Simulation summary

1. KRb₃AuICl₂ (Pm): TM volume 38 Å³ per atom
2. half-Heusler CoNbSb (F-43m): HISS volume 17 Å³ per atom
3. fluorite-type LuH2 (Fm-3m): DFT (PBEsol) volume 10 Å³ per atom [observed: volume = 10.62 Å³/atom (diffraction)]
4. LaYPtPd (Amm2): AM05 volume 23 Å³ per atom
5. TiNbAl4 (Amm2): DFT (r2SCAN) volume 16 Å³ per atom
6. V₄Ni (C2/m), under biaxial strain of -1.5% in the (001) plane: r2SCAN+rVV10 volume 12 Å³ per atom
7. Ga₂AlN₂P (P3m1): hybrid DFT (HSE06) volume 14 Å³ per atom
8. LaNi₂PO (Cmcm): DFT (LDA) volume 13 Å³ per atom
9. SrHfIrAl (F-43m): PET-OMat-S (machine-learned potential) volume 19 Å³ per atom
10. MnCo2Sn (Fm-3m), -1.5% uniaxial strain along [110]: SevenNet-l3i5 (machine-learned potential) volume 13 Å³ per atom [observed: unstrained MnCo2Sn (Fm-3m): volume = 13.57 Å³/atom (diffraction)]
11. Ba₂Ga (I4/mcm): DFT (r2SCAN) volume 44 Å³ per atom
12. InSnSb (P63mc): DFT (PBEsol) volume 29 Å³ per atom
13. Al₄SnO₈ (C2/m): DFT (r2SCAN) volume 11 Å³ per atom
14. LiYSe₂ (I4₁/amd): DFT (r2SCAN) volume 23 Å³ per atom
15. Zr₂N₂O (I4/mmm), under biaxial strain of +1.6% in the (001) plane: DFT (PBEsol) volume 18 Å³ per atom
16. Ta₃Cr₅ (P4/mmm): mBEEF volume 13 Å³ per atom